Computed values

Task: estimate the r2SCAN result for gamma-magnesium orthogermanate (+1.5% uniaxial strain along [001]).
Answer: computed smallest direct gap 4.070 eV
Experiment gives Mg2GeO4 (spinel, Fd-3m) an optical gap of 5.1 eV (film, spectroscopic ellipsometry).

Task: estimate the LDA result for CuAgZnSiS4 (I-4).
Answer: computed smallest direct gap 0.992 eV

Q: What does r2SCAN give for strontium selenide (P6_3/mmc)?
A: The computed smallest direct gap is 2.975 eV.
Measurements on SrSe (Fm-3m) find a smallest direct gap of 4.47 eV (single crystal, optical spectra).

Q: What does HSE06 give for KGaGe (P6_3/mmc)?
A: The computed smallest direct gap is 0.883 eV and the hole mass (harmonic mean over directions) is 0.095 m_e.

Task: estimate the revTPSS result for Ag2ZnGeS3Se (Cm).
Answer: computed smallest direct gap 0.511 eV

Q: What does HSE06 give for Ba2LaNbO6 (R-3) (+0.8% biaxial strain in the (0001) plane)?
A: The computed smallest direct gap is 4.684 eV.

Task: estimate the v2-sregTM result for ordered Sc0.5Ga0.25Al0.25N (P3m1).
Answer: computed smallest direct gap 2.910 eV

Task: estimate the evGW@r2SCAN result for aluminum nitride (F-43m) (+4.5% uniaxial strain along [001], other dimensions held).
Answer: computed smallest direct gap 6.225 eV
Experiment gives AlN (F-43m) a smallest direct gap of 5.93 eV (film, spectroscopic ellipsometry).

Task: estimate the LDA result for ordered Rb2S0.5Te0.5 (R-3m).
Answer: computed smallest direct gap 1.609 eV

Task: estimate the HSE06 result for zincblende boron phosphide (-3.6% uniaxial strain along [001]).
Answer: computed smallest direct gap 3.931 eV
Measurements on BP (F-43m) find a smallest direct gap of 4.25 eV (film, photo- and electroreflectance).

Q: What does GAM give for ordered Ca2NCl0.5I0.5 (R-3m) (-2.4% biaxial strain in the (11-20) plane)?
A: The computed smallest direct gap is 2.304 eV.

Task: estimate the rSCAN result for ordered AlP0.6As0.4 (R3m) (+2.4% biaxial strain in the (0001) plane).
Answer: computed smallest direct gap 2.374 eV